Simulation summary

| Formula | Symmetry | System | Theory | Remark | Calculated band gap [eV] | observed |
|---|---|---|---|---|---|---|
| SnMgPSb | I2_12_12_1 | - | DFT-HSE06 | - | 1.06 | - |
| HgZn4STe4 | R3m | +1% uniaxial strain along [1-100] | DFT-HSE06 | - | 0.68 | - |
| Ta3W2Mo | Cmm2 | - | DFT-HSE06 | - | 0.00 | - |
| Ga2Te5 | C2/m | - | r²SCAN+D3(BJ) | - | 0.54 | Ga2Te5 (I4/m): smallest direct gap = 1.36 eV (film, optical absorption corrected for scattering) |
| 1T-VSe2 | P-3m1 | +2% uniaxial strain along [0001] | MGGAC | - | 0.00 | - |
| BeGeSb2 | I-42d | - | AM05 | - | 0.00 | - |
| AlGeSe | R-3m | on the lattice of AlGeTe | r²SCAN0 | - | 1.84 | - |
| MgAl4As4Se | R3m | - | DFT-HSE06 | - | 2.03 | - |
| Zr3MgN | Pmmm | 12 GPa | DFT-HSE06 | - | 0.00 | - |
| AlZnAgSc | F-43m | +3% equibiaxial strain in (001) | DFT-HSE06 | - | 0.00 | - |
| Cd3Sn2Se2Te3 | R3m | - | DFT-HSE06 | - | 0.00 | - |
| ZrAsSe | C2/m | - | DFT (LDA) | - | 0.00 | - |
| Pb4CdTe5 | I4/mmm | - | DFT-HSE06 | - | 0.65 | - |
| B1 BeO | - | - | HLE17 | - | 9.12 | BeO (wurtzite, P63mc): band gap = 10.59 eV |
| chalcopyrite SnZnN2 | I-42d | +0.5% equibiaxial strain in (001) | r²SCAN+D3(BJ) | - | 0.40 | - |
| Al2GaAs3 | C222_1 | cell parameters taken from GaAl2P3 | GW (G₀W₀@PBE) | - | 1.65 | - |
| GaAcF6 | R-3m | - | r²SCAN50 | - | 12.75 | - |
| PtSi4C4Sn | P3m1 | +1.5% biaxial strain in (11-20), no Poisson relaxation | DFT-HSE06 | - | 0.00 | - |
| NbLuO4 | Pban | - | DFT-PBEsol | - | 3.48 | - |
| α-NSe | - | 0.5 GPa | MS1 | - | 2.06 | - |
| Rh3P3ICl5 | P31m | - | HSE06+D3(BJ) | - | 2.39 | - |
| ordered Ge0.5Sn0.5 | Pmma | cell parameters taken from SiSn | DFT-HSE06 | - | 0.00 | - |
| CdSiAs2 | P-4m2 | - | DFT-HSE06 | doubtful | 0.29 | CdSiAs2 (chalcopyrite, I-42d): band gap = 1.55 eV (298 K, direct) |
| GaRh2Pt | Cmmm | - | r²SCAN+SOC | - | 0.00 | - |
| ordered ZnSe0.2S0.6Te0.2 | Cm | - | DFT-HSE06 | - | 2.11 | - |
| InNi2Ag | P6_3/mmc | - | r²SCAN+rVV10 | - | 0.00 | - |
| AgScSrSe3 | Cmcm | - | GW (G₀W₀@HSE06) | - | 2.31 | - |
| AlGa3N3As | Pm | - | SOGGA11 | - | 0.00 | - |
| In6Zn3Hf2La | C2/m | - | AM05 | - | 0.00 | - |
| ordered In0.25Al0.75P | P-4m2 | - | DFT-HSE06 | - | 2.25 | - |
| ordered Sn0.1Ge0.9 | I-4m2 | - | DFT-HSE06 | doubtful | 0.30 | Sn0.1Ge0.9 (alloy, Fd-3m): smallest direct gap = 0.53 eV (film, 59 nm, 82 K, photovoltage spectroscopy) |
| Ga3NO3 | R-3m | cell parameters taken from Al3NO3 | DFT (LDA) | - | 2.72 | - |